Calculated properties

Calculations on CrCu3As2 (P-4m2) with r2SCAN+rVV10 yield an atomic volume of 14.2 Å^3/atom.

With vdW-DF3-opt2, we obtain for Al3AsNP (Imm2, #44) an atomic volume of 17.3 Å^3/atom.

With HISS, we obtain for LuN2Ta (P63/mmc, #194) an atomic volume of 11.4 Å^3/atom.

With SevenNet-l3i5 (machine-learned potential), we obtain for cubic F6GeK2 an atomic volume of 16.3 Å^3/atom. In the lab, F6GeK2 (P-3m1) shows a volume of 14.13 Å³/atom (diffraction).